Calculated properties

Te substituting for Cu in 2H-CuAlO2 (P63/mmc) (1 in 8) was studied in r²SCAN (remark: doubtful), where its ΔE$_{sub}$ equals 0.8 eV. Ti$_{3}$Rh$_{2}$Pd(110) surface (#123) (thickness t = 8.2 Å) was studied in HSE06 (remark: doubtful: it includes the strain energy of another functional's geometry), where its surface energy γ equals 1.8 J/m2. Within mBEEF, neutral interstitial Au in CaPd$_{4}$Au$_{8}$ (#12) (26-atom simulation cell) is found to have a near-Fermi-level density of states (DOS, window half-width ≈ 0.4 eV) of 0.374 states/eV per atom. NbRh$_{2}$Zn(100) surface (#139) (thickness t = 6.1 Å) was studied in r2SCAN+D3(BJ)-ATM, where its near-Fermi-level density of states (DOS, window half-width ≈ 0.2 eV) equals 0.984 states/eV per atom. A neutral H interstitial in YSc$_{2}$PtGa$_{3}$Ge$_{2}$ (#38) (vs. pure elements, 36 atoms/cell) was studied in HSE06 (remark: doubtful: it includes the strain energy of another functional's geometry), where its defect formation enthalpy ΔH$_{f}$ equals 0.4 eV. Cd substituting for Cu (site 4 of 5) in Pt3AgCu8 (Pmmm) (1 in 32) was studied in r2SCAN+SOC (remark: doubtful: it includes the strain energy of another functional's geometry), where its ΔE$_{sub}$ equals 0.0 eV. Within rSCAN, Zr on the Hf site (site 2 of 3) in ordered Hf$_{2.5}$Ti$_{0.5}$CN$_{2}$ (#12) (10% Zr doping) is found to have a near-Fermi-level density of states (DOS, window half-width ≈ 0.4 eV) of 0.273 states/eV per atom. Within r²SCAN, ordered Zn$_{0.1}$Cd$_{0.1}$Hg$_{0.8}$S$_{0.4}$Se$_{0.6}$ (#21) is found to have an average distance between Zn and its 4 nearest neighbours of 2.365 Å. Within rVV10, a sheet of SnGeS$_{3}$ (#14) (2-layer slab) is found to have a computed direct band gap of 1.392 eV. Measurements on bulk SnGeS3 (P21/c) find a band gap of 2.23 eV. Within r2SCAN+rVV10, a neutral Ti monovacancy in TiRu$_{4}$Al$_{3}$ (#139) (32-atom simulation cell) is found to have a near-Fermi-level density of states (DOS, window half-width ≈ 0.4 eV) of 0.816 states/eV per atom. Pb$_{3}$SnSe$_{2}$Te$_{2}$ (#99) was studied in SOGGA, where its computed HOMO-LUMO energy gap ΔE$_{HL}$ equals 0.177 eV. Within r²SCAN, N on the S site in cooperite (platinous sulfide) (1-in-16 doping, with +1.5% equibiaxial strain parallel to (001)) (remark: doubtful: it includes the strain energy of another functional's geometry) is found to have a ΔE$_{sub}$ of 3.5 eV. Within SCAN+rVV10, Pb on the In site (6-fold site) in In$_{5}$Se$_{8}$ (#119) (on 1 of 10 sublattice sites) (remark: doubtful: the average over energy may be far from the value at the Fermi level itself, and can even change the other way) is found to have a near-Fermi-level density of states (DOS, window half-width ≈ 0.4 eV) of 0.625 states/eV per atom. Neutral Fe on the Ni site in MnFe$_{2}$Ni (#187) (36-atom simulation cell) was studied in r²SCAN, where its average outward movement of the atoms coordinating the defect site equals 0.017 Å and its maximum host-atom displacement equals 0.060 Å. A (110) film of In$_{2}$Te (approx. thickness 12 Å, Au instead of the outermost In) was studied in HSE06, where its computed bandgap energy equals 0.0 eV. Within LDA, Ca$_{2}$MgO$_{3}$(001) surface (#71) (thickness t = 14.6 Å) (remark: doubtful: it includes the strain energy of another functional's geometry) is found to have a surface energy γ of 1.7 J/m2. BaSrPtZn (#160) was studied in LDA, where its near-Fermi-level density of states (DOS, window half-width ≈ 0.4 eV) equals 0.594 states/eV per atom. Sn on the Al site in GaAl$_{2}$C (#194) (on 1 of 36 sublattice sites) was studied in MACE-MPA-0 (machine-learned potential), where its ΔE$_{sub}$ equals 1.8 eV. Within MACE-MPA-0 (machine-learned potential), Pt2Ni2CuRu3 (I4mm) is found to have a G$_{H}$ of 101.6 GPa, a polycrystalline Young's modulus (Hill) of 264.8 GPa, a Γ-point frequency of the computational cell's topmost phonon branch of 216.7 cm^-1, a ΔE$_{mix}$ vs. P4mm PtNiCu$_{2}$ and P4mm PtNiRu$_{2}$ of 94.24 meV/atom, a ν$_{H}$ of 0.304 and a speed of sound (longitudinal, polycrystalline) of 5.161 km/s. Within revTPSS, NaAlSe$_{2}$ (#122) is found to have an effective mass of electrons of 0.24 mₑ. Within GGA-PBEsol, a neutral In monovacancy in LaAu$_{3}$In$_{4}$ (#123) (vs. pure elements, 32 atoms/cell) is found to have a defect formation enthalpy ΔH$_{f}$ of 1.4 eV. Within r²SCAN, Ge$_{3}$Se$_{2}$Te(010) surface (#11) (thickness t = 8.1 Å) is found to have an ionisation energy of 4.8 eV. ordered Cd$_{0.8}$Hg$_{0.2}$S$_{0.8}$Se$_{0.2}$ (#44) was studied in optB88-vdW, where its hole effective mass (harmonic mean over directions) equals 0.186 mₑ. Within rVV10, BaPd$_{2}$P$_{4}$(100) surface (#139) (thickness t = 13.6 Å) is found to have a near-Fermi-level density of states (DOS, window half-width ≈ 0.2 eV) of 0.209 states/eV per atom.